Computed values

Task: estimate the DFT-PBEsol result for BiSbSe3 [R3m].
Answer: volume per atom 26 A^3/atom

Task: estimate the DFT-PBEsol result for MnSiN2 [Pna21].
Answer: volume per atom 10 A^3/atom
Measurements on MnSiN2 (Pna21) find a volume of 10.89 Å³/atom (diffraction).

Task: estimate the DFT-PBEsol result for lithium niobate-type GeO<sub>3</sub>Zn.
Answer: volume per atom 10 A^3/atom

Task: estimate the PET-OMAD-S+D3(BJ) (machine-learned potential) result for C<sub>2</sub>SiSn [P6<sub>3</sub>mc] (P3m1-type order, 50% pairs of dissimilar atoms).
Answer: volume per atom 13 A^3/atom

Task: estimate the PET-MAD-S 1.6 (machine-learned potential) result for alpha-Ge<sub>3</sub>N<sub>4</sub>.
Answer: volume per atom 12 A^3/atom

Q: What does DFT (LDA) give for Si<sub>2</sub>TiV [Cmmm]?
A: The volume per atom is 13 A^3/atom.

Task: estimate the DFT-PBE result for N<sub>4</sub>Nb<sub>3</sub>Ta [C2/m].
Answer: volume per atom 11 A^3/atom

Q: What does DFT-PBE give for orthorhombic NiGe [Pnma] (+1% biaxial strain in the (001) plane)?
A: The volume per atom is 14 A^3/atom.
Measurements on unstrained NiGe (Pnma) find a volume of 13.40 Å³/atom (diffraction).

Task: estimate the PET-OMAD-S (machine-learned potential) result for LaRu2Ge2 [I4/mmm].
Answer: volume per atom 18 A^3/atom

Q: What does DFT-PBE give for Nb2CrFe [P4/mmm]?
A: The volume per atom is 15 A^3/atom.

Task: estimate the DFT (LDA) result for MgO<sub>2</sub>Zn [R3m].
Answer: volume per atom 12 A^3/atom

Q: What does DFT-PBEsol give for AgCuIn<sub>4</sub> [I422] ((110) plane strained biaxially by -3%)?
A: The volume per atom is 20 A^3/atom.

Q: What does DFT-PBE give for NbO<sub>6</sub>RuSr<sub>2</sub> [P4/mmm] ((001) plane strained biaxially by -3%)?
A: The volume per atom is 12 A^3/atom.

Task: estimate the DFT-PBE result for Sn$_2$Cu$_2$CeLa [#164].
Answer: volume per atom 24 A^3/atom

Q: What does PET-OMat-S (machine-learned potential) give for AlGaO<sub>6</sub>Sc<sub>2</sub> [Cm] (under 7.5 GPa)?
A: The volume per atom is 11 A^3/atom.

Q: What does r2SCAN+D3(BJ) give for AgAlSSe [R3m] ((0001) plane strained biaxially by -3%)?
A: The volume per atom is 22 A^3/atom.